Simulation summary

Within HSE06@PBE, a 2D form of orthorhombic germanium monosulfide (3 layers) is found to have an E$_{vac}$ − E$_{CBM}$ of 3.26 eV. Experimentally, GeS (Pnma) has an electron affinity of 4.11 eV (photoemission ionisation energy minus band gap).

Within GGA-PBE, the (100) surface of IrNiGeSi (Pmn21) (3.5 Å film) is found to have a specific surface energy of 1.31 J m-2.

Within LDA, ReSTe (F-43m) (remark: doubtful: it includes the strain energy of another functional's geometry) is found to have an E$_{form}$ of -0.47 eV per atom.

Within PBE+D3, the (101) facet of cupric oxide (P4$_{2}$/mmc) (7.7 Å film) (remark: doubtful: it includes the strain energy of another functional's geometry) is found to have a specific surface energy of 0.95 J m-2.

Sn on the Ga site in alpha-gallium nitride (1 in 18) was studied in PET-OMAD-S (machine-learned potential), where its energy of substitution equals 1.71 eV.

The (110) facet of Pb$_{5}$Se$_{4}$Te (C2/m) (8.2 Å film) was studied in GGA-PBEsol, where its theoretical minimum vertical band gap equals 0.940 eV.

Within GGA-PBE, Ru$_{2}$HgSi (P4/mmm) is found to have a density of electronic states g(E) within roughly 0.2 eV on either side of the Fermi level of 1.066 states/eV per atom, an average v$_{F}$ of 3.169 10⁵ m/s, a shear modulus (VRH average) of 82.56 GPa, a Hill-averaged Young's modulus of 216.5 GPa, a C$_{11}$ of 310.5 GPa and a C$_{12}$ of 141.3 GPa.

A 2D form of α-tellurium monoiodide (P$\bar{1}$) (2 layers) was studied in PBE0@PBE, where its theoretical minimum vertical band gap equals 2.057 eV. Experimentally, bulk TeI (α, P-1) has an optical gap of 1.0 eV (powder, diffuse reflectance).

Si$_{3}$GeSn$_{2}$ (Imm2) was studied in GGA-PBEsol, where its atomic volume equals 24.9 Å³ per atom.

Fe$_{2}$CoPd (P4/mmm) was studied in GGA-PBE, where its atomic volume equals 12.7 Å³ per atom.

Within HSE06, the (11$\bar{2}$0) facet of CsCrS$_{2}$ (R$\bar{3}$m) (7.3 Å film) is found to have a theoretical bandgap energy of 1.55 eV.

Within PBE+D3(BJ), the (100) facet of Ga$_{2}$AlAsSb$_{2}$ (I$\bar{4}$m2) (5.3 Å film) is found to have a density of electronic states g(E) within roughly 0.2 eV on either side of the Fermi level of 0.324 states/eV per atom.

Within SevenNet-l3i5 (machine-learned potential), Ge$_{6}$SnC (Cm) is found to have an E$_{form}$ of 0.29 eV per atom.

A (100)-oriented film of Ta$_{2}$Ga$_{3}$ (about 10 Å thick ({310} on the underlying cubic axes)) was studied in GGA-PBE, where its lattice constant a equals 4.024 Å, its cell parameter along the b axis equals 6.417 Å, its average nearest-neighbor distance equals 2.724 Å and its vertical distance between the top and bottom atoms equals 8.743 Å.

Within PBE+D3(BJ), a neutral W vacancy in NbWS$_{4}$ (Pmmn) (24-atom cell, from the pure elements) is found to have a formation energy E$_{f}$ of 5.43 eV.

Na6TlBi (R-3m) was studied in GGA-PBE, where its density of electronic states g(E) within roughly 0.4 eV on either side of the Fermi level equals 0.377 states/eV per atom.

ZrCuSiP (P4/nmm) was studied in PET-MAD-S 1.6 (machine-learned potential), where its atomic volume equals 15.2 Å³ per atom.

A neutral Ga-on-Al antisite in GaAlP2 (R3m) (28-atom cell, from the pure elements) was studied in LDA (remark: doubtful: it includes the strain energy of another functional's geometry), where its formation energy E$_{f}$ equals 0.16 eV.

A sheet of SnGeSe2 (P21/m) (2 layers) was studied in LDA, where its electron effective mass m* equals 0.18 m_e.

Within GGA-PBEsol, the (11$\bar{2}$0) facet of Zn$_{5}$S$_{4}$Se (R3m) (3.8 Å film) is found to have a specific surface energy of 0.38 J m-2.

Neutral C at an interstitial site in beta-titanium trichloride (24-atom cell) was studied in PBE+D3(BJ), where its max. displacement of host atoms equals 0.935 Å.

P substituting for Sb in AuSb2 (Pa-3) (1 in 16) was studied in PET-OMAD-S (machine-learned potential), where its energy of substitution equals 0.40 eV.

Within GGA-PBEsol, Mg2CdS3 (Cmc21) is found to have a one-third of the trace of the high-frequency dielectric tensor of 4.665 and a n$_{avg}$ (long-wavelength limit, mean over directions) of 2.160.

Within GGA-PBE, the (100) facet of TaV (P2$_{1}$/m) (11.0 Å film) is found to have a work function of 3.74 eV.